Calculated properties

crystal	symmetry	experiment	functional	mean atomic volume [Å3/atom]
trigonal Ga₃AsSb₂	P3m1, No. 156	-	PBEsol	26.7
monoclinic Al₆PSb₂As₃	Pm, No. 6	-	PBEsol	24.5
monoclinic AgInNI	C2, No. 5	-	PET-MAD-S 1.6 (machine-learned potential)	24.2
orthorhombic carborundum	Pmma, No. 51	SiC (R3m): volume = 10.34 Å³/atom (diffraction)	r2SCAN	10.6
Ta3HfMn2Sb2	Pm	-	PBE	17.6
monoclinic Al₃InGaAs₅	Pm, No. 6	-	PBEsol	23.8
FePt2Ni	Pmmm	-	PBEsol	13.1
cubic TaTi	Pm-3m, No. 221	-	PET-OMat-S (machine-learned potential)	17.5
tetragonal Ti₂Nb₂CN₃	I4/mmm, No. 139	-	PET-OMat-S (machine-learned potential)	10.5
monoclinic ordered PtSi₀.₂₅Ge₀.₇₅	Pm, No. 6	-	PBEsol	15.9
cubic ordered GaSb₀.₂₅As₀.₇₅	P-43m, No. 215	-	PBE	25.3
monoclinic Li₄Mg₂SiGeO₈	Pm, No. 6	-	PBEsol	10.5
tetragonal CdSn₂CuO₄	P4mm, No. 99	-	LDA	14.1
AlB2-type LuB2	P6/mmm	volume = 11.26 Å³/atom (diffraction)	PBEsol	10.9
orthorhombic FeCoB	Pbcm, No. 57	-	MACE-MPA-0 (machine-learned potential)	8.8
Ba2ZrRuO6	P4/mmm	-	PBEsol	13.6
monoclinic InAlO₃	C2/m, No. 12	-	AM05	11.0
metallic rhodium	-	volume = 13.75 Å³/atom (diffraction)	PBEsol	13.5
orthorhombic Sn₂HfGe₃Si₂O₁₆	Pmm2, No. 25	-	PBEsol	10.1
tetragonal Co₃Ni	P4/mmm, No. 123	-	MEAM (force field)	11.0
tetragonal thallium gallium ditelluride	I4/mcm, No. 140	volume = 30.48 Å³/atom (diffraction)	PBEsol	29.5
trigonal YAl₂N₃	P-3m1, No. 164	-	PBEsol	10.4
orthorhombic LiH₂OCl	Cmcm, No. 63	volume = 11.26 Å³/atom (173 K, diffraction)	PBE+D3	10.9
cubic cesium lead trifluoride	Pm-3m, No. 221	volume = 22.12 Å³/atom (diffraction)	r2SCAN	22.6
monoclinic AlNbO4	C2/m	-	SevenNet-0 (machine-learned potential)	12.2
Al3InN4	P3m1	-	PBE	11.9
HfZrO4	I41/a	-	CHGNet 0.3.0+D3(BJ) (machine-learned potential)	11.3
TiNb3C4	Pm-3m	-	r2SCAN	11.0
hexagonal Ti₂PBr	P-6m2, No. 187	-	SevenNet-l3i5 (machine-learned potential)	16.6
orthorhombic HfTiZr₂Nb₂N₆	Amm2, No. 38	-	PBEsol	10.9
tetragonal TiNbO₄	I-4m2, No. 119	-	MACE-MPA-0 (machine-learned potential)	12.5
rhombohedral sodium yttrium sulfide	R-3m, No. 166	volume = 22.49 Å³/atom (302 K, diffraction)	PET-OMAD-S (machine-learned potential)	22.1